DFT results

- HfSi5N8 [I-4, tetragonal], +0.8% uniaxial deformation along [001]: DFT (PBEsol) avg. transverse strain εT -0.276 %
- germanium [P43212, tetragonal], +0.75% uniaxial deformation along [110]: DFT (PBE) strain energy Es 0.350 meV per atom, longitudinal stress in uniaxial tension (+) or compression (−) 0.707 GPa
- In2SSeTe, sheet: hybrid DFT (HSE06) calculated band-gap energy 0.00 eV
- ZrSi2O6 [C2, monoclinic], +2% uniaxial deformation along [100]: DFT (PBE) unit cell dimension a 10.18 Å, unit cell dimension b 4.989 Å, unit-cell parameter c 5.834 Å, density 2.729 g/cm3, ⟨dNN⟩ 1.671 Å, d_min(Si–first shell) 1.632 Å
- defect chalcopyrite zinc gallium telluride: HSE06@PBE calculated band-gap energy 1.67 eV [measured: band gap 1.35 eV (defect chalcopyrite, 298 K)]
- ordered In0.75Sc0.25N [P3m1, trigonal], in the In3AlN4 lattice: DFT (r2SCAN) compression modulus 190 GPa
- ScBa2BiO6 [P4/mmm, tetragonal]: DFT (PBEsol) unit cell dimension a 4.210 Å, unit-cell parameter c 8.384 Å, density 6.979 g/cm3, ⟨dNN⟩ 2.241 Å, d_min(O–first shell) 2.068 Å, maximum first-shell bond length around oxygen 2.124 Å
- TaPt3SSe7 [P3m1, trigonal]: DFT (PBE) DOS within ~0.4 eV of EF 0.315 states/eV per atom
- ordered In0.5Al0.5P [P3m1, trigonal]: DFT-LDA polycrystalline transverse sound velocity 3.224 km s⁻¹, Debye characteristic temperature from elastic data 380.0 K
- InBi [F-43m]: DFT (PBEsol) atomic volume 38.0 Å^3/atom [measured: InBi (P4/nmm): volume 29.88 Å³/atom (diffraction)]
- Ru2HgSi [P4/mmm, tetragonal], +1.2% uniaxial deformation along [110]: DFT (PBE) DOS within ~0.2 eV of EF 1.071 states/eV per atom, average band velocity magnitude at EF 3.131 10⁵ m/s
- Zr2Sn2SSe7 [Cm, monoclinic], (100) plane strained biaxially by -1.5%: PBE+D3(BJ) atomic volume 24.5 Å^3/atom
- C2Si3O10 [C2]: MACE-MPA-0 (machine-learned potential) ΔHf -2.13 eV/atom
- half-Heusler TaFeSb: DFT (PBEsol) ΔHf -0.37 eV/atom
- PbSnSTe [Pmm2, orthorhombic], (001) in-plane biaxial strain of +1%, no out-of-plane cell relaxation: DFT (PBE) strain energy Es 1.870 meV per atom, mean in-plane stress (negative in compression) 0.909 GPa
- Pb2BiNbO6 [P4/mmm, tetragonal]: DFT (PBEsol) DOS within ~0.2 eV of EF 0.211 states/eV per atom